Calculated properties

ordered Hf$_{0.5}$Zr$_{0.5}$O$_{2}$ (I4$_{1}$/a) by HSE06@PBE -> calculated largest spacing between adjacent energy levels near the Fermi level 6.296 eV, calculated energy of the lowest unoccupied state relative to the highest occupied state 6.296 eV
BiCrO$_{3}$ (bismuth chromite) (R32) by PBE -> volume per atom 13.2 Å3/atom; vs lab value: BiCrO3 (C2/c): volume = 11.77 Å³/atom (50 K, diffraction)
TiTaSi$_{2}$ (R$\bar{3}$m), neutral hydrogen interstitial, 28-atom supercell by PBE -> largest displacement of a host atom 0.131 Å
trigonal dititanium carbide (R$\bar{3}$m), (11$\bar{2}$0)-oriented surface, t$_{film}$ = 6.2 Å by PBE -> WF 3.14 eV
half-Heusler CePdBi, (110)-oriented surface, t$_{film}$ = 4.9 Å by PET-OMat-S (machine-learned potential) -> surface energy per unit area 0.59 J/m^2
antiferrodistortive strontium titanium trioxide, (100)-oriented surface, t$_{film}$ = 5.6 Å by HSE03 -> calculated band gap 4.40 eV; vs lab value: bulk SrTiO3 (perovskite, I4/mcm): band gap = 3.22 eV (single crystal, 8 K, photoluminescence)
ZrMoSi (Fmmm), (110)-oriented surface, t$_{film}$ = 6.6 Å by PBE -> WF 3.79 eV
HfO$_{2}$ (hafnium(IV) oxide), (001)-cut slab, thickness ≈ 8 Å, W substituted for the outermost Hf by RPBE -> electron affinity χ 3.32 eV
Ba$_{2}$ScTaO$_{6}$ (P4/mmm) by PBE -> lattice constant a 4.139 Å, c lattice constant 8.423 Å
NaCl-type lithium bromide by r2SCAN -> lattice constant a 5.480 Å, calculated density 3.505 g/cm³, mean NN distance 2.740 Å, shortest interatomic distance 2.740 Å; vs lab value: a = 5.5 Å (rock-salt, powder X-ray diffraction), density = 3.46 g/cm³ (cubic, 298 K)
CoNiAl$_{2}$ (P4/mmm), (110)-oriented surface, t$_{film}$ = 4.1 Å by PBEsol (remark: doubtful: it includes the strain energy of another functional's geometry) -> surface energy per unit area 2.15 J/m^2
InSn (P6$_{3}$/mmc), (10$\bar{1}$0)-oriented surface, t$_{film}$ = 12.0 Å by PBE -> mean NN distance 3.064 Å, vertical distance between the film's topmost and bottommost nuclei 9.200 Å, shortest interatomic distance 3.002 Å
InAs (indium monoarsenide), (110)-cut slab, thickness ≈ 9 Å, P substituted for the outermost As by r2SCAN+D4 -> IP 5.34 eV
In$_{3}$GaAl$_{4}$P$_{6}$As$_{2}$ (Cm) by PBEsol -> conduction-band effective mass 0.14 m_0
α-trisilicon tetranitride, gallium substitutional on silicon (site 1 of 2), substitution level 1/12 by PET-OMat-S (machine-learned potential) -> ΔE$_{sub}$ 3.06 eV
Sb2Se2Te (R-3m) by HSEsol -> calculated band gap 0.35 eV
β-tritin tetranitride, neutral oxygen interstitial, supercell size: 28 atoms, chemical potential limit: N-rich by vdW-DF-C09 (remark: doubtful: it includes the strain energy of another functional's geometry) -> E$_{form}$ -0.47 eV
Ba$_{2}$ZrPbO$_{6}$ (P4/mmm) by r2SCAN (remark: doubtful) -> directionally averaged hole effective mass (harmonic mean) 0.674 m_0
WReO6 (P4/mmm), Cl substituting for O (next to 2 Re), 1 in 24 by PBE -> density of states within about 0.4 eV of the Fermi energy 0.221 states/eV per atom
Cd2HgS3 (P3m1) by PBEsol -> lattice constant a 4.143 Å, c lattice constant 20.23 Å
Li$_{5}$NCl$_{2}$ (R$\bar{3}$m), (11$\bar{2}$0)-oriented surface, t$_{film}$ = 7.2 Å by r2SCAN -> calculated lowest direct bandgap 2.029 eV
4H-carborundum (P6$_{3}$mc), (10$\bar{1}$0)-oriented surface, 10.7 Å thick hydrogen-passivated film by PBE -> calculated lowest direct bandgap 2.560 eV; vs lab value: bulk SiC (3C, F-43m): smallest direct gap = 5.8 eV (X5v-X1c critical point transition, assigned with band calculation, reflectivity)
fcc Ir (Fm-3m), (001) surface, 9.7 Å film by MEAM (force field) -> surface energy per unit area 2.91 J/m^2
InAlPAs (P3m1) by LDA -> calculated largest spacing between adjacent energy levels near the Fermi level 0.519 eV, calculated energy of the lowest unoccupied state relative to the highest occupied state 0.519 eV